Computed values

GLLB-SC run on cubic PtTiSi (space group F-43m, no. 216), at 6 GPa finished: computed lowest direct band-gap energy E_dir = 2.438 eV
DFT-HSE06 run on rhombohedral Zn2HgCdTe4 (space group R3m, no. 160) finished: computed lowest direct band-gap energy E_dir = 1.056 eV
r²SCAN0 run on trigonal TiLi2N2 (space group P-3m1, no. 164), using the Li2HfN2 cell parameters finished: computed lowest direct band-gap energy E_dir = 3.319 eV
MN15-L run on orthorhombic ordered PbSe0.5Te0.5 (space group Pmm2, no. 25) finished: computed lowest direct band-gap energy E_dir = 0.666 eV; vs expt.: PbSe0.5Te0.5 (alloy, Fm-3m): band gap 0.3 eV (300 K, optical gap)
SCAN0 run on orthorhombic GaAl5P3Bi3 (space group Pmm2, no. 25) (remark: doubtful) finished: computed lowest direct band-gap energy E_dir = 0.807 eV
AM05 run on cubic TlPdTiLi (space group F-43m, no. 216) finished: computed lowest direct band-gap energy E_dir = 1.012 eV
HSE03 run on monoclinic ZrO2 (space group P21/c) finished: computed lowest direct band-gap energy E_dir = 4.981 eV; vs expt.: smallest direct gap 5.3 eV (monoclinic, electron energy loss spectroscopy)
DFT-HSE06 run on monoclinic NaO2Cl (space group C2/c, no. 15) finished: computed lowest direct band-gap energy E_dir = 4.288 eV
PBEsol+D3(BJ) run on rhombohedral MgSrS2O8 (space group R-3, no. 148) finished: computed lowest direct band-gap energy E_dir = 6.362 eV
DFT-HSE06 run on hexagonal dipotassium diselenide (space group P-6m2, no. 187) finished: computed lowest direct band-gap energy E_dir = 2.105 eV
DD-RSH-CAM run on rhombohedral SbAlSe3 (space group R3m, no. 160) finished: computed lowest direct band-gap energy E_dir = 1.140 eV
DFT-HSE06 run on trigonal AlSc2N3 (space group P-3m1, no. 164), biaxially strained by +2.4% in the (0001) plane, cell otherwise fixed finished: computed lowest direct band-gap energy E_dir = 3.023 eV